DFT results

When the (100) surface of calcium manganite (CaMnO$_3$) (space group Pnma) (5.3 Å film) is calculated with DFT (PBEsol) (remark: not the ground state), the ionisation energy is 5.08 eV. We ran r2SCAN meta-GGA on β-Ga2O3 (space group C2/m) and found that its calculated width of the largest electronic gap close to E$_F$ is 2.917 eV and its calculated energy of the lowest unoccupied state relative to the highest occupied state is 2.917 eV. In the lab, it shows a band gap of 4.6 eV (beta, monoclinic, powder, 300 K, diffuse reflectance). When the $\mathrm{Nb_{Hf}}$ defect (site 1 of 4) in Hf$_4$ZrTiN$_6$ (space group Cm) (12.5% Nb) is calculated with r2SCAN meta-GGA, the DOS within ~0.4 eV of E$_F$ is 0.325 states/eV per atom. We ran WC on ordered MoS$_{0.5}$SeTe$_{0.5}$ (space group P3m1) and found that its calculated width of the largest electronic gap close to E$_F$ is 0.295 eV and its calculated energy of the lowest unoccupied state relative to the highest occupied state is 0.295 eV. We ran DFT (PBEsol) on the (0001) surface of η-TiNi$_3$ (6.2 Å film) and found that its mean nearest-neighbour distance is 2.467 angstrom, its film thickness t from the outermost nuclear positions is 4.029 angstrom and its shortest nearest-neighbor distance is 2.460 angstrom. When BiSb$_3$SSe$_5$ (space group Cm) is calculated with DFT-LDA (remark: doubtful: the gap is so narrow that the bands may be inverted), the average electron effective mass is 0.13 m₀. When a two-dimensional crystal of arsenic selenide (As$_2$Se$_3$) is calculated with DFT-LDA, the electron affinity is 4.58 eV. We ran r2SCAN meta-GGA on the (001) surface of potassium fluoride (KF) (space group Fm-3m) (13.6 Å film) and found that its calculated energy band gap is 5.97 eV. Experimentally, bulk KF (Fm-3m) has a band gap of 11.0 eV. We ran DFT (PBEsol) on the (11-20) surface of wurtzite InP (space group P63mc) (14.7 Å film) (remark: doubtful: it includes the strain energy of another functional's geometry) and found that its surface energy σ is 0.61 J m-2. When InP (F-43m) is measured, the surface energy is 0.86 J/m² (single crystal, (110) face, indentation bend fracture). We ran WC on the (100) surface of β-Sn (space group I41/amd) (17.3 Å film) and found that its DOS within ~0.2 eV of E$_F$ is 0.482 states/eV per atom. When Sn$_2$SiGe$_3$ (space group P3m1) is calculated with DFT (PBEsol), the modulus of rigidity (Hill average) is 35.77 GPa, the VRH Young's modulus is 89.49 GPa, the single-crystal elastic constant C11 is 110.4 GPa, the single-crystal elastic constant C12 is 36.93 GPa, the single-crystal elastic constant C13 is 30.48 GPa and the single-crystal elastic constant C33 is 122.7 GPa. We ran rev-vdW-DF2 on AsBrSn$_2$ (space group Pmn2$_1$) and found that its mean atomic volume is 29.5 Å3/atom. We ran PBE+D3(BJ) on a two-dimensional crystal of As$_2$Si$_3$O$_9$ (space group P6$_3$/m) (1 layer) and found that its mean nearest-neighbour distance is 1.659 angstrom, its distance between the outermost atomic planes is 4.406 angstrom and its cell parameter a is 6.857 angstrom. We ran LAK on Cl substituting for O (site 6 of 8) in HfTiV2O8 (space group Pm) (12.5% Cl) and found that its DOS within ~0.4 eV of E$_F$ is 0.119 states/eV per atom, its spin polarisation in the vicinity of the Fermi level is 100 %, its total spin moment per cell is 3 Bohr magnetons and its largest local spin magnetic moment μ$_{spin}$ is 1.648 Bohr magnetons. We ran HSE06@PBE on magnesium silicon nitride (MgSiN$_2$) (space group R3m) and found that its calculated energy band gap is 2.96 eV. Experimentally, MgSiN2 (Pna21) has a band gap of 5.6 eV (X-ray emission and absorption). We ran DFT (PBEsol) on the neutral $\mathrm{H_{i}}$ defect in PbFCl-type barium hydride chloride (24-atom cell) and found that its total spin moment per cell is 1 Bohr magnetons and its largest local spin magnetic moment μ$_{spin}$ is 0.054 Bohr magnetons. We ran DFT (PBE) on the neutral $\mathrm{V_{N}}$ defect (next to 1 Si) in zinc silicon nitride (ZnSiN$_2$) (space group P3m1) (36-atom cell) (remark: doubtful) and found that its total spin moment per cell is 1 Bohr magnetons. We ran DFT (PBEsol) on CsGaS$_2$-mC16 (space group C2/c) and found that its ΔE$_f$ is -1.08 eV/atom. When the (11-20) surface of ordered Cd$_{0.25}$Zn$_{0.75}$O (space group P3m1) (8.4 Å film) is calculated with DFT (PBE), the mean nearest-neighbour distance is 1.975 angstrom, the film thickness t from the outermost nuclear positions is 7.379 angstrom and the shortest nearest-neighbor distance is 1.875 angstrom. When Pb$_2$SnSSe$_2$ (space group P3m1) is calculated with DFT (PBE), the calculated energy band gap is 0.19 eV. When SiGe3N4O2 (space group P1) is calculated with DFT (PBE), the average electron effective mass is 0.38 m₀. We ran MACE-MPA-0 (machine-learned potential) on face-centered cubic lead and found that its bulk modulus B is 41 GPa. Measurements on it find a bulk modulus of 41 GPa. When zinc-blende iron mononitride is calculated with DFT (PBEsol), the cell parameter a is 4.175 angstrom. In the lab, FeN (F-43m) shows a = 4.33 Å (γ″, zincblende). We ran PET-MAD-S 1.6 (machine-learned potential) on ordered Hf$_{0.2}$Zr$_{0.2}$Ti$_{0.6}$N (space group Imm2) and found that its ΔE$_f$ is -1.94 eV/atom.